Task: estimate the DFT-PBEsol result for K3CeP2S8 (P21/c).
Answer: a 8.922 Å, unit-cell parameter b 17.00 Å, c-axis lattice parameter 9.460 Å, D$_{calc}$ 2.665 g cm⁻³, average nearest-neighbor distance ⟨d$_{NN}$⟩ 2.341 Å and β (conventional cell) 90.33 deg
As measured, K3CeP2S8 (P21/c) has a = 9.121, b = 17.024, c = 9.491 Å (single crystal, 291 K, single-crystal X-ray diffraction, on the paper's own axes).

Task: estimate the DFT-r2SCAN result for ordered PbGe$_{0.25}$Si$_{1.75}$ (P3m1) (at 4 GPa) (remark: doubtful: the cell's symmetry or starting geometry may have kept it from a lower structure).
Answer: a 3.713 Å, c-axis lattice parameter 24.46 Å, D$_{calc}$ 6.243 g cm⁻³, average nearest-neighbor distance ⟨d$_{NN}$⟩ 2.477 Å, smallest first-neighbour distance of lead 2.650 Å and longest Pb bond length in the first coordination shell 3.048 Å

Task: estimate the DFT-r2SCAN result for RuIr (P$\bar{3}$m1) (-1% biaxial strain in the (0001) plane).
Answer: a 2.696 Å, c-axis lattice parameter 8.738 Å, D$_{calc}$ 17.70 g cm⁻³, average nearest-neighbor distance ⟨d$_{NN}$⟩ 2.642 Å, smallest first-neighbour distance of iridium 2.678 Å and longest Ir bond length in the first coordination shell 2.769 Å

Task: estimate the r2SCAN+D3(BJ) result for SrPtBr6 (R-3m).
Answer: a 11.01 Å, c-axis lattice parameter 7.579 Å, D$_{calc}$ 4.769 g cm⁻³ and average nearest-neighbor distance ⟨d$_{NN}$⟩ 2.562 Å

Task: estimate the DFT-r2SCAN result for Zr$_3$In$_2$S$_6$ (C2/m) (-0.75% biaxial strain in the (010) plane).
Answer: a 6.244 Å, unit-cell parameter b 10.93 Å, c-axis lattice parameter 7.879 Å, D$_{calc}$ 4.455 g cm⁻³, average nearest-neighbor distance ⟨d$_{NN}$⟩ 2.673 Å and smallest first-neighbour distance of sulfur 2.583 Å

Task: estimate the DFT-PBEsol result for Ta$_2$Mn$_3$Al (Cmmm) (-1.2% biaxial strain in the (001) plane).
Answer: a 4.140 Å, unit-cell parameter b 12.48 Å, c-axis lattice parameter 3.061 Å, D$_{calc}$ 11.63 g cm⁻³, average nearest-neighbor distance ⟨d$_{NN}$⟩ 2.551 Å and smallest first-neighbour distance of aluminum 2.574 Å

Q: What does DFT-HSE06 give for TlSnSbBr6 (P312) (-3.6% biaxial strain in the (0001) plane)?
A: The a is 7.216 Å, the c-axis lattice parameter is 7.750 Å, the D$_{calc}$ is 4.391 g cm⁻³, the average nearest-neighbor distance ⟨d$_{NN}$⟩ is 2.884 Å, the smallest first-neighbour distance of antimony is 2.805 Å and the longest Sb bond length in the first coordination shell is 2.805 Å.

Q: What does DFT-r2SCAN give for Ga7N2As3Sb2 (R3m) (at 1 GPa)?
A: The a is 3.860 Å, the c-axis lattice parameter is 67.43 Å, the D$_{calc}$ is 5.635 g cm⁻³, the average nearest-neighbor distance ⟨d$_{NN}$⟩ is 2.270 Å, the smallest first-neighbour distance of nitrogen is 1.929 Å and the longest N bond length in the first coordination shell is 1.943 Å.

Q: What does DFT-r2SCAN give for Sr$_3$Ru$_2$O$_7$ (I4/mmm) (+1% biaxial strain in the (110) plane)?
A: The a is 3.943 Å, the c-axis lattice parameter is 20.50 Å, the D$_{calc}$ is 6.013 g cm⁻³, the average nearest-neighbor distance ⟨d$_{NN}$⟩ is 2.130 Å, the smallest first-neighbour distance of strontium is 2.482 Å and the longest Sr bond length in the first coordination shell is 2.822 Å.
Measurements on unstrained Sr3Ru2O7 (body-centred tetragonal, n=2 Ruddlesden-Popper, I4/mmm) find a = 3.89, c = 20.732 Å (single crystal).

Q: What does r2SCAN+rVV10 give for WMo$_2$S$_2$Se$_2$Te$_2$ (P3m1)?
A: The a is 3.325 Å, the c-axis lattice parameter is 41.13 Å, the D$_{calc}$ is 7.195 g cm⁻³ and the average nearest-neighbor distance ⟨d$_{NN}$⟩ is 2.545 Å.

Task: estimate the rVV10 result for InTe$_2$ (Cmcm).
Answer: a 4.437 Å, unit-cell parameter b 13.73 Å, c-axis lattice parameter 6.314 Å, D$_{calc}$ 6.387 g cm⁻³, average nearest-neighbor distance ⟨d$_{NN}$⟩ 3.052 Å and shortest In nearest-neighbor distance 3.035 Å

Task: estimate the DFT-r2SCAN result for GaAlN2 (Cm) (-2.4% biaxial strain in the (001) plane).
Answer: a 11.28 Å, unit-cell parameter b 3.070 Å, c-axis lattice parameter 7.569 Å, D$_{calc}$ 4.901 g cm⁻³, average nearest-neighbor distance ⟨d$_{NN}$⟩ 1.884 Å and smallest first-neighbour distance of aluminum 1.865 Å